{"formula": "Zr2PNO5F6", "sg": "I41md", "case": "start: HSE06", "xc": "derived from G0W0@HSE06", "one-shot GW bandgap correction ΔE_g on top of HSE06 [eV]": 3.54}
{"formula": "D03 Fe₃Ga(311) slab", "xc": "r2SCAN", "WF [eV]": 4.00}
{"formula": "CsFeO₂", "sg": "I4̄2d, No. 122", "xc": "HSE06", "largest local moment [μ_B]": 3.71, "saturation magnetization [T]": 0.00, "ferromagnetic stabilization energy relative to the lowest competing magnetic order [meV per magnetic atom]": -333, "lab value": "CsFeO2 (Pbca): ordered moment 3.9 μB (for Fe, neutron powder diffraction)"}
{"formula": "CuGaGeP₃", "sg": "Pmna, No. 53", "xc": "r2SCAN+rVV10", "calculated band gap [eV]": 0.49}
{"formula": "MgV₃O₄", "sg": "Pm3̄m, No. 221", "xc": "r2SCAN+U", "shear modulus of elasticity [GPa]": 106, "tensile modulus [GPa]": 266}
{"formula": "CaLa2ZrSe6", "sg": "C2/c", "xc": "r2SCAN+rVV10", "volume [Å3/atom]": 27.9}
{"formula": "Gd2Cr3S12", "sg": "P-1", "xc": "HSE06", "calculated direct band gap [eV]": 0.89}
{"formula": "GaSn3As5", "sg": "P222", "xc": "r2SCAN+rVV10", "magnetization M [μ_B/atom]": 0.00}
{"formula": "YMnNiGe₂", "sg": "P4/nmm, No. 129", "xc": "r2SCAN", "largest local moment [μ_B]": 3.60, "saturation magnetization [T]": 0.00, "magnitude of the spin polarization at the Fermi level [%]": 0.00, "ferromagnetic stabilization energy relative to the lowest competing magnetic order [meV per magnetic atom]": -107}
{"formula": "LiMoN2", "sg": "P63/mmc", "xc": "r2SCAN", "heat of formation [eV atom⁻¹]": -0.64, "lab value": "LiMoN2 (R3): formation enthalpy -390 kJ/mol (high-temperature calorimetry)"}
{"formula": "Y₂CuFeO₅", "sg": "Pmn2₁, No. 31", "xc": "r2SCAN+U", "heat of formation [eV atom⁻¹]": -2.76}
{"formula": "InAlSnO₄", "sg": "C2/m, No. 12", "xc": "r2SCAN", "magnetization M [μ_B/atom]": 0.00}